cattierite (CoS2): calculated and measured properties

### Net moment
| source | value | notes |
|---|---|---|
| rVV10 | 0.333 μB/atom | calculated |
| HSEsol | 0.331 μB/atom | calculated |
| PBE0 | 0.333 μB/atom | calculated |
| vdW-DF2 | 0.333 μB/atom | calculated |
| r²SCAN | 0.333 μB/atom | calculated |
| LAK | 0.333 μB/atom | calculated |
| LDA | 0 μB/atom | calculated |
| PBE+U | 0.333 μB/atom | calculated |
| B3LYP | 0.333 μB/atom | calculated |
| AM05 | 0.16 μB/atom | calculated |
| PBEsol | 0.28 μB/atom | calculated |
| HSE06 | 0.333 μB/atom | calculated |
| OFR2 | 0.333 μB/atom | calculated |
| PBE | 0.302 μB/atom | calculated |
| experiment | 0.28 μB | saturation moment per atom, bulk, printed per Co atom |
| experiment | 0.2933 μB | saturation moment per atom, single crystal, 4.2 K, magnetization |

### Density
| source | value | notes |
|---|---|---|
| r²SCAN+rVV10 | 4.9 g/cm³ | calculated |
| PBE | 4.89 g/cm³ | calculated |
| r²SCAN | 4.84 g/cm³ | calculated |
| PBEsol | 5.199 g/cm³ | calculated |
| experiment | 4.82 g/cm³ | cattierite, from X-ray cell |

### Volume
| source | value | notes |
|---|---|---|
| r²SCAN-L | 14.2 Å³/atom | calculated |
| PET-OMat-S (machine-learned potential) | 13.96 Å³/atom | calculated |
| PBE0 | 14.83 Å³/atom | calculated |
| SevenNet-0 (machine-learned potential) | 13.91 Å³/atom | calculated |
| PBE | 13.92 Å³/atom | calculated |
| optB88-vdW | 14.12 Å³/atom | calculated |
| CHGNet 0.3.0 (machine-learned potential) | 13.81 Å³/atom | calculated |
| PET-OMATPES (a learned potential that was trained on r²SCAN), at its own relaxed structure and not DFT's | 14.08 Å³/atom | calculated |
| LDA | 12.69 Å³/atom | calculated |
| RPBE | 14.36 Å³/atom | calculated |
| PBEsol | 13.1 Å³/atom | calculated |
| HSE06 | 14.8 Å³/atom | calculated |
| MS2 | 14.13 Å³/atom | calculated |
| r²SCAN+D3 | 13.82 Å³/atom | calculated |
| experiment | 14.16 Å³/atom | 295 K, diffraction |

### Formation energy
| source | value | notes |
|---|---|---|
| vdW-DF2 | -0.354 eV/atom | calculated |
| LDA | -0.602 eV/atom | calculated |
| B3LYP | -0.43 eV/atom | calculated |
| r²SCAN | -0.46 eV/atom | calculated |
| PBE | -0.365 eV/atom | calculated |
| optB86b-vdW | -0.475 eV/atom | calculated |
| vdW-DF3-opt2 | -0.498 eV/atom | calculated |
| PBE0 | -0.502 eV/atom | calculated |
| r²SCAN+rVV10 | -0.504 eV/atom | calculated |
| HSE06 | -0.492 eV/atom | calculated |
| RPBE | -0.219 eV/atom | calculated |
| rVV10 | -0.406 eV/atom | calculated |
| PBEsol | -0.517 eV/atom | calculated |
| PBE+D3 | -0.503 eV/atom | calculated |
| experiment | -150.9 kJ/mol, or -0.5213 eV/atom | formation enthalpy, cattierite, 298 K |